Q: What does DFT-PBEsol give for a neutral P vacancy (V_P) (next to 6 Pd and 3 Sc) in PdScP in P31m, trigonal (27-atom cell)?
A: The DOS within ~0.4 eV of E_F is 0.286 states/eV per atom.

Task: estimate the rev-vdW-DF2 result for TaNbC2 in P4/nmm.
Answer: DOS within ~0.4 eV of E_F 0.343 states/eV per atom

Task: estimate the DFT-r2SCAN result for a (010) slab of Rh5V in Cmmm, orthorhombic (11.2 Å film).
Answer: DOS within ~0.2 eV of E_F 0.941 states/eV per atom

Task: estimate the DFT-r2SCAN result for CaCu2O3 in Pmmn.
Answer: cell length a 4.055 Å, b-axis lattice constant 10.21 Å and unit-cell parameter c 3.522 Å
In experiments on it, a = 9.946, b = 4.079, c = 3.46 Å (on the paper's own axes).

Task: estimate the DFT (LDA) result for neutral interstitial Mo (Mo_i) in ordered W0.25Mo0.75Se2 in Imm2, orthorhombic (24-atom cell, from the pure elements) (remark: doubtful: it includes the strain energy of another functional's geometry).
Answer: E_f 2.8 eV

Task: estimate the SOGGA result for a (110) slab of PdIrLa2 in Fm-3m, cubic (5.0 Å film).
Answer: E_vac − E_F 2.6 eV

Task: estimate the DFT-r2SCAN result for a (110) slab of PdNb in P4/mmm, tetragonal (11.8 Å film).
Answer: E_vac − E_F 4.2 eV

Task: estimate the DFT-HSE06 result for Ag2CaSiSe4 in I222, orthorhombic.
Answer: theoretical E_g 1.0 eV

Task: estimate the HSEsol result for a (100) slab of RuHfPb2O6 in I4/m, tetragonal (5.6 Å film) (remark: doubtful: the run may have ended in a false, metastable or unconverged electronic or spin state).
Answer: net magnetic moment μ 0.0 Bohr magnetons per atom

Q: What does DFT-HSE06 give for a (11-20) slab of hexagonal perovskite rubidium cobalt trichloride (13.8 Å film)?
A: The mean NN distance is 2.620 Å, the film thickness t from the outermost nuclear positions is 13.74 Å and the min. internuclear distance is 2.387 Å.

Q: What does DFT-HSE06 give for substitutional N on the P site (N_P) in Sn2Mg2PAs3 in C2, monoclinic (1 in 4) (remark: doubtful: it includes the strain energy of another functional's geometry)?
A: The energy of substitution is 0.9 eV.

Task: estimate the EV93 result for the (10-10) surface of AuBi2Sb in R-3m (6.2 Å film).
Answer: DOS within ~0.2 eV of E_F 0.337 states/eV per atom

Task: estimate the DFT (LDA) result for a (100) slab of Gd2S3-type scandium sesquioxide in Pnma, orthorhombic (11.2 Å film).
Answer: electron affinity χ 4.2 eV

Task: estimate the DFT (LDA) result for a (100) slab of nickel disulphide in Pnnm, orthorhombic (13.6 Å film).
Answer: DOS within ~0.2 eV of E_F 0.749 states/eV per atom

Task: estimate the DFT-r2SCAN result for substitutional Ba on the W site (Ba_W) in hexagonal tungsten silicide (1 in 9).
Answer: cell length a 4.726 Å, unit-cell parameter c 6.690 Å, mean dopant–neighbour distance over the 10 closest atoms 2.832 Å and change in average atomic volume 7.566 %

Q: What does DFT-HSE06 give for a thin film exposing the (100) face of Sn4CaSe6 (about 9 Å thick (on the ordered crystal's own axes), with Te for the outermost Se)?
A: The DOS within ~0.2 eV of E_F is 0.249 states/eV per atom.

Q: What does PET-OMat-S (machine-learned potential) give for the (100) surface of Zr2PtGe2 in P4/mbm (13.1 Å film)?
A: The surface formation energy is 1.5 J m⁻².

Q: What does DFT-HSE06 give for CdMgZn2S3Se in Pm, monoclinic (remark: doubtful)?
A: The m_h* (harmonic average over directions) is 0.643 m₀.

Task: estimate the DFT-PBEsol result for InBPSb in P3m1, trigonal.
Answer: Voigt–Reuss–Hill shear modulus 47.29 GPa, VRH-averaged elastic modulus E 117.9 GPa, elastic stiffness c11 145.1 GPa, elastic stiffness c12 42.88 GPa, elastic stiffness c13 29.97 GPa and elastic stiffness c33 205.6 GPa

Task: estimate the DFT (LDA) result for Ca2TeCl2 in P-3m1, trigonal.
Answer: electron band mass 0.50 m₀

Q: What does DFT-PBEsol give for a (010) slab of PbHfCa2O6 in P2_1/c, monoclinic (5.8 Å film)?
A: The ionization potential (IP) is 5.6 eV.

Q: What does HSEsol give for a (10-10) slab of GaRu3Sc4 in R-3m, rhombohedral (6.5 Å film) (remark: doubtful: it includes the strain energy of another functional's geometry)?
A: The surface formation energy is 2.2 J m⁻².

Task: estimate the TASK result for Ga2B5P6Sb in R3m, rhombohedral.
Answer: theoretical widest DOS gap near the Fermi level E_F 0.314 eV and theoretical HOMO-LUMO gap 0.314 eV

Task: estimate the HISS result for a (0001) film of Mn3Fe (about 12 Å thick ({0001} on the underlying hexagonal axes), with Co for the outermost Fe).
Answer: E_vac − E_F 4.8 eV